Calculated properties

formula  symmetry  system  method  remark  result  experiment
Hf1 Nb1 Si6 Ti1  #8  -  DFT-HSE06  -  DOS within ~0.4 eV of EF 0.417 states/eV per atom  -
O1 Rb2 S2 Zn2  #12  neutral vacant Zn site, 28 atoms per supercell, pure elements as reference  DFT (LDA)  doubtful: it includes the strain energy of another functional's geometry  E_form 4.42 eV  -
Ge1 Mg4 O8 Si1  #26  -  PBE0  doubtful: it includes the strain energy of another functional's geometry  mixing energy relative to Mg2SiO4 and Mg2GeO4 in the Pnma structure 3.390 meV atom⁻¹  -
Sb3Se4  R-3m  P substituting for Se (3-fold site), 1 in 16  DFT (LDA)  -  DOS within ~0.4 eV of EF 0.354 states/eV per atom  -
TaNb8  I4/mmm  (100) surface, 4.9 Å film  DFT-r2SCAN  -  ⟨dNN⟩ 2.739 Å; z_max − z_min of the slab's atomic positions 2.883 Å; minimum distance between any two atoms 2.737 Å  -
Li1 Nb1 Te2  #194  Zr at the Nb position, 1 out of 8  DFT-PBEsol  -  ΔE_sub -1.08 eV  -
C3 Hf6 N4 Zr1  #12  neutral vacant C site (site 2 of 2), 42 atoms per supercell, pure elements as reference  DFT-HSE06  doubtful: it includes the strain energy of another functional's geometry  E_form 1.59 eV  -
Al1 Co2 Fe1  #225  -  HLE17  -  DOS within ~0.4 eV of EF 0.281 states/eV per atom; electron spin polarization in an energy window around EF 12.97 %; highest spin moment of any atom 2.892 Bohr magnetons  CoFe0.5Al0.5 (Pm-3m): ordered moment 2.68 μB (film, 10 nm, for Fe, 300 K, XMCD sum rules)
S2 Te2 Y3  #2  -  DFT-HSE06  -  DOS within ~0.4 eV of EF 0.226 states/eV per atom  -
Ca1 Sr5(1 1 0) surface  #123  slab thickness = 13.1 Å  DFT-PBEsol  -  surface energy per unit area 0.41 J m-2  -
NaLiZnO2  C2/m  (100) surface, 10.5 Å film  HISS  -  calculated E_gap 4.18 eV  -
YbCu2  P63/mmc  -  DFT-r2SCAN  -  length of lattice vector c 8.415 Å  -
Al4 Au8 Ca1 Sr3  #44  -  PET-OMat-S (machine-learned potential)  -  formation energy per atom -0.67 eV per atom  -
Al4 La1 Nb2(1 0 0) surface  #139  slab thickness = 3.5 Å  PET-MAD-S 1.6 (machine-learned potential)  -  surface energy per unit area 1.75 J m-2  -
Cu4 Ge1 S3 Se1 Sn1 Te4 Zn2  #8  -  PET-OMat-S (machine-learned potential)  -  B0 54 GPa  -
Au4 In7 Mg1  #227  well-separated dopants  DFT-r2SCAN  -  DOS within ~0.4 eV of EF 0.308 states/eV per atom  -